DFT results

AgCu2Pt [Ama2, No. 40]
functional: DFT-PBEsol
volume: 13.7 Å³ per atom

ordered Cd0.5Zn0.5Te [Cm, No. 8]
functional: DFT-PBEsol
volume: 30.9 Å³ per atom

LaYSn2 [Amm2, No. 38]
functional: optPBE-vdW
volume: 30.3 Å³ per atom

Si-III, at 3 GPa
functional: DFT-r2SCAN
volume: 17.8 Å³ per atom
measured: Si (Ia-3) at ambient pressure: volume = 18.26 Å³/atom (diffraction)

Zr3S5Te [P3m1, No. 156], at 3 GPa
functional: DFT (LDA)
volume: 20.8 Å³ per atom

Ti3Ag5 [Amm2, No. 38]
functional: HSE12
remark: doubtful
volume: 17.7 Å³ per atom

BaAg2VS4 [I222, No. 23]
functional: PET-OMat-S (machine-learned potential)
volume: 24.1 Å³ per atom

delafossite AgInO2 [R-3m], -1% uniaxial strain along [11-20]
functional: rSCAN
volume: 14.7 Å³ per atom
measured: unstrained AgInO2 (R-3m): volume = 14.63 Å³/atom (diffraction)

SrMg5Sb4 [P-3m1, No. 164]
functional: rMS-RPBEl
volume: 29.1 Å³ per atom

Ca2CdZn2Te5 [I-4m2, No. 119]
functional: DFT-HSE06
volume: 35.9 Å³ per atom

CaYSe2 [R-3m]
functional: r²SCAN+SOC
volume: 24.7 Å³ per atom

SrTiF6 [R-3]
functional: mBEEF
volume: 19.8 Å³ per atom

SiBr2Cl [C2/m, No. 12], at 1 GPa
functional: BEEF-vdW
volume: 32.7 Å³ per atom

ordered Ta0.25Nb0.75Pt [Fmm2, No. 42]
functional: DFT-r2SCAN
volume: 16.2 Å³ per atom

Cs3Ag2Cl2Br3 [I4/mmm, No. 139], -2% uniaxial strain along [110]
functional: r²SCAN+SOC
volume: 37.0 Å³ per atom

ordered Ga0.5Al0.5N [P4/nmm, No. 129], at 8 GPa
functional: PET-OMat-S (machine-learned potential)
volume: 8.8 Å³ per atom